Calculated properties

Br6Rb2W in Fm-3m by PET-OMat-S (machine-learned potential) -> cell volume per atom 35.2 Å³/atom [measured: volume 32.06 Å³/atom (diffraction)]
delta-MoN in P63mc by r2SCAN+D3(BJ)-ATM -> cell volume per atom 10.0 Å³/atom [measured: volume 10.01 Å³/atom (diffraction)]
N6TaW5 in P-6m2 by vdW-DF-cx -> cell volume per atom 10.3 Å³/atom
As4Sn3Zn3 in P-42m by PET-OMat-S (machine-learned potential) -> cell volume per atom 26.4 Å³/atom